PBEsol gives AuScAg2 (space group Fm-3m) (on the lattice of AuScZn2) an electronic DOS in a window of about ±0.2 eV centered on the Fermi energy of 0.570 states/eV per atom and an avg. Fermi velocity vF of 5.843 10⁵ m/s.
r2SCAN gives AgCu2Al (space group R-3m) (remark: doubtful: it includes the strain energy of another functional's geometry) a ΔEf of -0.06 eV atom⁻¹.
PBEsol predicts that ZrNb2N3 (space group Immm) ((100)-plane biaxial strain: +2.4%) has an electronic DOS in a window of about ±0.2 eV centered on the Fermi energy of 0.390 states/eV per atom.
PBE predicts that 51R-SiC (space group R3m) (+0.8% biaxial strain in the (0001) plane) has a lattice parameter a of 3.119 Å, a lattice constant c of 128.9 Å, a density of 3.126 g/cm3, an avg. NN distance rNN of 1.902 Å, a min. Si–1NN distance of 1.899 Å and a largest Si–ligand distance in the first coordination shell of 1.908 Å. Experiment gives unstrained SiC (51R(1), R3m) a = 3.073 Å (hexagonal axes). Experiment gives unstrained SiC (51R, R3m) a density of 3.218 g/cm³ (300 K).
PBE gives ordered Mg0.5Zn0.5O (space group P4/mmm) an average volume per atom of 10.1 Å³ per atom.
r2SCAN gives K2ZnMn2O6 (space group C2221) a highest spin magnetic moment among all atomic sites of 2.850 μB.
r2SCAN gives ordered RuGe0.75Si0.25 (space group R3) ((0001)-plane biaxial strain: -1.5%) a calculated Eg of 0.18 eV.
rev-vdW-DF2 gives ordered Ge0.25Si0.75O2 (space group C2) ((001)-plane biaxial strain: +1%) a calculated Eg of 4.71 eV.
PBE predicts that In2PCl (space group R-3m) has a ΔEf of -0.32 eV atom⁻¹.
PBE+U predicts that Na2Mn5O10 (space group P-1) has a highest spin magnetic moment among all atomic sites of 3.880 μB.
LDA gives PdTeSe (space group P3m1) ((0001)-plane biaxial strain: +3%) a calculated Eg of 0.00 eV.
rev-vdW-DF2 gives BiNbTe4 (space group P-6m2) an electronic DOS in a window of about ±0.2 eV centered on the Fermi energy of 0.939 states/eV per atom.
PBE gives RuTe2 (space group Pa-3) an average volume per atom of 22.5 Å³ per atom. As measured, it has a volume of 21.75 Å³/atom (diffraction).
SevenNet-l3i5+D3(BJ) (machine-learned potential) gives Sc4YN5 (space group C2/m) an isotropic shear modulus μ (Hill approximation) of 135.6 GPa, a VRH Young's modulus of 329.6 GPa, a Poisson's ratio νH in the Hill approximation of 0.215, a polycrystalline longitudinal sound velocity of 8.886 km s⁻¹, a vt (polycrystal) of 5.354 km s⁻¹ and a θD from the mean sound velocity of 772.2 K.
PET-OMAD-S (machine-learned potential) gives In6Al2N7As (space group Cm) (remark: without LO-TO splitting) a highest phonon wavenumber at q = 0 (without LO–TO splitting) of 719 cm⁻¹.
CHGNet 0.3.0 (machine-learned potential) predicts that Na6GeS (space group P-6m2) (at 4 GPa) has an average volume per atom of 22.0 Å³ per atom.
PBE gives PbAl2TiO6 (space group I-42m) an average volume per atom of 10.4 Å³ per atom.
PBEsol gives NaBiTiSnO6 (space group R3) (under uniaxial strain of -3% in the [11-20] direction, other dimensions fixed) an avg. NN distance rNN of 2.026 Å, a min. Sn–1NN distance of 2.008 Å and a largest Sn–ligand distance in the first coordination shell of 2.104 Å.
PBEsol gives FePtPd2 (space group F-43m) a net magnetic moment μ of 0.99 μB per atom.
r2SCAN predicts that breithauptite (NiSb) (space group P63/mmc) has a lattice parameter a of 3.926 Å, a lattice constant c of 5.131 Å, a density of 8.752 g/cm3, an avg. NN distance rNN of 2.585 Å, a min. Sb–1NN distance of 2.604 Å and a largest Sb–ligand distance in the first coordination shell of 2.604 Å. Experiment gives it a = 3.942, c = 5.155 Å (breithauptite, niccolite type, 298 K, X-ray diffraction) and a density of 8.23 g/cm³ (breithauptite, specific gravity).
rev-vdW-DF2 predicts that ordered TlCl0.5I0.5 (space group Amm2) ((001)-plane biaxial strain: -1.6%) has an average volume per atom of 34.6 Å³ per atom.
PBE gives MnFe2 (space group P-3m1) ((0001)-plane biaxial strain: -4.5%) (remark: doubtful: the cell isn't fully relaxed) an average volume per atom of 9.8 Å³ per atom.
PBEsol predicts that Ga3PAs2 (space group Pmm2) ((100)-plane biaxial strain: +3%) (remark: doubtful: the gap is so narrow that the bands may be inverted) has an electron effective mass of 0.03 m0.
GFN1-xTB (tight binding) gives Si5C3Ge2 (space group Imm2) (+3% [001] uniaxial strain) (remark: doubtful: it relaxed to a cell whose proportions differ from the given one's by over 8%) an average volume per atom of 15.2 Å³ per atom.
PW91 gives wüstite (FeO) ((001)-plane biaxial strain: -1%) a net magnetic moment μ of 2.00 μB per atom.
RPBE gives Cd6HgTe7 (space group R3m) a harmonic mean of the directional hole effective masses of 0.129 m0.
LDA gives KSrZrNbO6 (space group F-43m) an average volume per atom of 13.3 Å³ per atom.
PBE predicts that TiVC2 (space group Pmmm) (remark: without LO-TO splitting) has a highest phonon wavenumber at q = 0 (without LO–TO splitting) of 661 cm⁻¹.
SCAN predicts that ScAuGe (space group P4222) has an electronic DOS in a window of about ±0.4 eV centered on the Fermi energy of 0.601 states/eV per atom.
PBE gives CdGeSeTe (space group R3m) (keeping the CdSnSeTe lattice) a calculated Eg (direct) of 0.843 eV.
r2SCAN predicts that GeBi3SbTe7 (space group P3m1) has an electron effective mass of 0.16 m0.
HSE06@PBE gives ordered Ta1.5Nb0.5O5 (space group Pmm2) a calculated Eg (direct) of 4.317 eV.